[r²SCAN] In2Ga3As5 (Cm), (010) surface, 6.2 Å film: calculated VBM–CBM gap = 0.6 eV; vs measured: Ga0.6In0.4As (alloy, F-43m): band gap 0.9 eV (polycrystal, direct, n-type, extrapolated to 0 K, optical absorption)
[r²SCAN] C3Ta2Ti (Immm, orthorhombic), (001) surface, 14.0 Å film: calculated VBM–CBM gap = 0.0 eV
[GGA-PBE] PdPtSi2 (P21/m, monoclinic), (010) surface, 7.2 Å film: calculated VBM–CBM gap = 0.0 eV
[PBE+U] AgCu3O2 (R-3m, rhombohedral): calculated VBM–CBM gap = 0.8 eV
[GGA-PBE] Ag2O6SbTa (R-3, rhombohedral) (remark: doubtful): calculated VBM–CBM gap = 1.6 eV
[LDA (VWN)] SiTi, (010)-oriented film, about 13 Å thick, with Hf for the outermost Ti: calculated VBM–CBM gap = 0.0 eV
[PBE+D3(BJ)] GaNbS2Se2 (Pm): calculated VBM–CBM gap = 0.0 eV
[r²SCAN] NaHS (P21/m), (001) surface, 11.6 Å film: calculated VBM–CBM gap = 4.0 eV
[WC] Ag, (0001)-oriented film, about 7 Å thick, with Au for the outermost Ag: calculated VBM–CBM gap = 0.0 eV
[GLLB-SC] cuprite (Cu2O), (111) surface, 5.0 Å film: calculated VBM–CBM gap = 1.6 eV; vs measured: bulk Cu2O (cuprite, Pn-3m): band gap 2.1 eV
[HSE06@PBE] Cd2HgMg2Se3Te2 (P1, triclinic): calculated VBM–CBM gap = 1.7 eV
[HSE] Al2As3In3P2 (R3m, rhombohedral): calculated VBM–CBM gap = 1.4 eV
[LDA (VWN)] TaTe2 (P63/mmc): calculated VBM–CBM gap = 0.0 eV; vs measured: TaTe2 (C2/m): band gap 0 eV (metallic, no gap)
[HSE06@PBE] Pt3Se8Zr, 2D slab: calculated VBM–CBM gap = 1.2 eV
[GGA-PBEsol] ordered Ga0.6Al0.4Sb (Imm2, orthorhombic), (100) surface, 4.3 Å film: calculated VBM–CBM gap = 1.1 eV; vs measured: Ga0.6Al0.4Sb (alloy, F-43m): band gap 1.16 eV (300 K, cast ingot, p-type 8.6e17 to 2.8e18 cm-3, optical)
[GGA-PBEsol] In5Ta3 (Im-3m, cubic): calculated VBM–CBM gap = 0.0 eV